DFT results

Compound & Symmetry & System & Theory & Mean atomic volume [A^3/atom] & measured \\
\hline
L12 ZrRh3 & No. 221 & - & r2SCAN-L & 15.5 & volume 14.68 Å³/atom (diffraction) \\
vacancy-ordered double perovskite Cs2TeBr6 & Fm-3m & - & DFT (PBEsol) & 35.7 & volume 35.71 Å³/atom (diffraction) \\
HfPbO4 & No. 113 & - & DFT (r2SCAN) & 13.3 & - \\
Ti2MoAlN2 & No. 44 & under 8 GPa & DFT (r2SCAN) & 11.5 & - \\